{"formula": "Au", "sg": "R-3m", "xc": "AM05", "volume [Å³/atom]": 17, "observed": "Au (Fm-3m): volume = 16.96 Å³/atom (diffraction)"}
{"formula": "Hf2Au3Li", "sg": "P4mm", "xc": "DFT-PBEsol", "volume [Å³/atom]": 18}
{"formula": "Nb2TaMo", "sg": "Cmm2", "xc": "optB88-vdW", "volume [Å³/atom]": 17}
{"formula": "wurtzite CdO", "sg": "P63mc", "xc": "HISS", "volume [Å³/atom]": 16, "observed": "CdO (Fm-3m): volume = 12.94 Å³/atom (diffraction)"}